Computed values

When rhombohedral Sc8P3S4O (space group R-3m) is calculated with r2SCAN meta-GGA, the a-axis lattice constant is 7.292 angstrom and the c lattice constant is 18.06 angstrom.
We ran DFT (PBEsol) on MnCo2Ge (space group Cmmm) and found that its near-Fermi-level density of states (DOS, window half-width ≈ 0.4 eV) is 0.474 states/eV per atom, its spin polarization near EF is 46.93 % and its maximum local spin moment is 2.889 μ_B. In the lab, MnCo2Ge (Fm-3m) shows an ordered moment of 3.25 μB (for Mn, XMCD).